First-principles data

crystal	space group	case	lab value	method	remark	result
FeB	Pnma	-	ordered moment 1.1 μB (for Fe, 4 K, magnetisation)	WC	-	density of states N(E) averaged over approximately E_F ± 0.2 eV 0.778 states/eV per atom; spin polarization near the Fermi level -77.31 %; maximum site-projected spin moment 1.174 Bohr magnetons
Ti2NbCN2	P-3m1	-1.5% biaxial strain in the (0001) plane	-	GGA-PBEsol	-	unit-cell parameter a 2.980 Å; c-axis length 7.596 Å; mass density 6.500 g/cm3; ⟨d_NN⟩ 2.124 Å; min. C–1NN distance 2.117 Å; d_max from C to its first coordination shell 2.117 Å
L12 AgCu3	Pm-3m	+1% biaxial strain in the (001) plane	-	r²SCAN	doubtful	average Fermi velocity 9.044 10⁵ m/s
O7ScSi2Y	C2/m	C2 order with 67% unlike pairs	-	GGA-PBEsol	doubtful	harmonic mean of the directional hole effective masses 2.801 m₀
Ta2SiN	P4/mmm	-	-	GGA-PBE	-	calculated energy band gap 0.00 eV
Tl2ClI	-	sheet, +6% biaxial strain in its plane	-	HSE06@PBE	-	calculated smallest direct gap 3.329 eV
TiCo2PtSi4	Pm	-1% uniaxial strain along [100]	-	GGA-PBE	-	volume per atom 13.6 Å^3/atom
NiPt	P-6m2	-	-	PET-OMat-S (machine-learned potential)	-	volume per atom 13.5 Å^3/atom
GeSi5W3	Fmm2	-3% uniaxial strain along [001], other dimensions held	-	WC	-	strain energy 21.27 meV per atom; stress along the uniaxial loading direction (positive for tension) -17.63 GPa
PbCdSSe	R3m	-1.5% biaxial strain in the (0001) plane	-	rev-vdW-DF2	-	calculated smallest direct gap 1.352 eV
FeCo3	P4/mmm	+2% biaxial strain in the (100) plane	-	GGA-PBE	-	magnetic moment 1.91 μB per atom
TaW2ReSe8	Pmm2	-1.6% uniaxial strain along [001]	-	PBE+D3(BJ)	-	density of states N(E) averaged over approximately E_F ± 0.4 eV 0.377 states/eV per atom; spin polarization near the Fermi level 4.85 %; strain energy 2.381 meV per atom; stress along the uniaxial loading direction (positive for tension) -2.517 GPa